Computed values

At the HSE06 level, HfTi5CN5 (P3m1) shows a calculated band gap of 0.0 eV.
According to PET-OMat-S (machine-learned potential), BiLaRbKSe4 (P2/m) has a volume of 33 Å³/atom.
At the HSE12 level, NiLa2O2 (I4/mmm) shows a volume of 17 Å³/atom.
According to r²SCAN, ZnAgAsSe4 (I-4) (remark: doubtful) has a mean electronic relative permittivity of 9.318 and a long-wavelength refractive index (mean over directions) of 3.053.
According to PBEsol on HSE06 bands+SOC, ordered In0.25Ga0.25Al0.5P (P-42m) (under uniaxial strain of +0.8% in the [001] direction) has a hole mobility at 300 K (mean over directions) of 157.0 cm²/(V s), a hole mobility at 300 K (along the stress) of 143.6 cm²/(V s) and a hole mobility at 300 K (across the stress, on average) of 163.7 cm²/(V s).
According to PET-OMAD-S (machine-learned potential), ordered Mg0.75Zn0.25ZrBi (I4mm) has a formation energy of -0.3 eV/atom.
According to rVV10, ZrGe3S2Se6 (Pm) has a density of states within about 0.4 eV of the Fermi level of 0.365 states/eV per atom, a shear modulus (Hill average) of 11.58 GPa, a Young's modulus (Hill average) of 30.65 GPa and a Poisson's ratio (Hill average) of 0.323.
At the GGA-PBEsol level, ZrNi2Si2 (I4/mmm) (at 7.5 GPa) shows a lattice constant a of 3.679 Å, a lattice constant c of 9.551 Å, a density of 6.803 g/cm³, a mean distance to the nearest neighbour of 2.346 Å, a shortest distance from Si to its first shell of neighbours of 2.223 Å and a longest distance from Si to its first shell of neighbours of 2.280 Å. Experimentally, ZrNi2Si2 (I4/mmm) at ambient pressure has a = 3.75, c = 9.68 Å (diffraction).
At the HSE06+BSE level, cotunnite-type CaCl2 (Pnma) shows a binding energy of the lowest direct exciton of 0.716 eV and a refractive index at 589 nm with excitons of 1.921. In the lab, CaCl2 (hydrophilite, Pnnm) shows a refractive index of 1.605 (at 589 nm).
At the r2SCAN-L level, Ta2HfAl9 (Fmmm) shows a calculated band gap of 0.0 eV.
At the GFN1-xTB (tight binding) level, ordered Ge0.5Si0.5C (P-4m2) (biaxially strained by +3% in the (001) plane) shows an energy relative to the unstrained cell of 20.16 meV/atom and a mean in-plane stress, positive in tension of 8.899 GPa.
According to rVV10, GePb3C3Sn (Pmm2) (remark: without LO-TO splitting) has a highest zone-center phonon of 475 cm-1.
At the LDA level, Cd2SbAsS4Br2 (Cm) (remark: doubtful) shows an electron effective mass of 0.35 m_e.
At the rVV10 level, C2H3AgClN (P21/m) shows a volume of 14 Å³/atom.
According to GGA-PBEsol, SrPbSn2O6 (Imm2) has a transverse speed of sound in a polycrystal of 2.901 km/s and an elastic Debye temperature of 406.6 K.
According to r²SCAN, Cu3Sr2BaO6 (C2/m) has a density of 5.990 g/cm³, a mean distance to the nearest neighbour of 2.122 Å, a lattice constant a of 9.101 Å, a lattice constant b of 5.558 Å, a lattice constant c of 6.592 Å and a β of the conventional cell of 95.01 °.